When CLi2O3 (C2/c) is measured, the optical gap is 7.5 eV (roughly, between 7.1 and 7.6 eV by the onset's assumed shape, at 295 K, by reflection electron energy loss spectroscopy). At the PBEsol level, high-pressure hexagonal CLi$_2$O$_3$ shows a calculated VBM–CBM gap of 3.69 eV.

According to LDA, CHf$_4$N$_3$ [Pm$\bar{3}$m] (+0.5% (001) biaxial strain) has a calculated VBM–CBM gap of 0.00 eV.

According to TPSS, ScBa2NbO6 [P4/mmm] (-0.8% biaxial strain in the (001) plane) has a calculated VBM–CBM gap of 0.61 eV.

At the r2SCAN level, Ca$_3$F$_8$Mg [Cmmm] shows a calculated VBM–CBM gap of 7.23 eV.